{"compound": "melonite (NiTe2)", "system": "(10-10)-oriented surface, 13.3 Å film", "method": "GGA-PBE", "work function [eV]": 4.72, "experimental value": "NiTe2 (P-3m1): work function = 4.5 eV (single crystal, (0001) face, 300 K, low-energy cutoff in two-photon photoemission)"}